HfCuGe2 (P4/nmm, No. 129) | r2SCAN | formation energy -0.43 eV per atom
orthorhombic perovskite LaYO3 | HSEsol | formation energy -3.68 eV per atom
ScAuAl (P-62c, No. 190) | r2SCAN | formation energy -0.83 eV per atom
Mg3BiSb (P3m1) | r2SCAN | formation energy -0.40 eV per atom
Tl2CoF4 (I4/mmm) | r2SCAN | formation energy -2.07 eV per atom
Cs3Cu2Br6 (I4/mmm, No. 139) | r2SCAN | formation energy -1.30 eV per atom
Rb4LaSb3O8 (P-3m1, No. 164), without spin polarization | r2SCAN | formation energy -1.99 eV per atom
CaGe2 (P63mc) | r2SCAN | formation energy -0.56 eV per atom
Zr5PdSb3 (P63/mcm, No. 193), without spin polarization | r2SCAN | formation energy -0.83 eV per atom
SrZn2O3 (Cmc21, No. 36) | HSEsol | formation energy -2.01 eV per atom
Ba4ZrRu3O12 (R-3m) | r2SCAN | formation energy -2.45 eV per atom
Ca3Fe2Si4O14 (C2/c, No. 15) | r²SCAN+U | formation energy -2.94 eV per atom
Nb4AlC3 (P63/mmc) | r²SCAN+rVV10 | formation energy -0.67 eV per atom
Bi2WO6 (Aea2) | r²SCAN+rVV10 | formation energy -1.90 eV per atom [lab value: Bi2WO6 (Pca21): formation enthalpy -1441 kJ/mol (oxide-melt solution calorimetry)]
ordered Hf3Ge0.125Si0.875O8 (P-42m, No. 111) | r2SCAN | formation energy -3.56 eV per atom
MgBe2Te3 (Cc) | r²SCAN+rVV10 | formation energy -0.61 eV per atom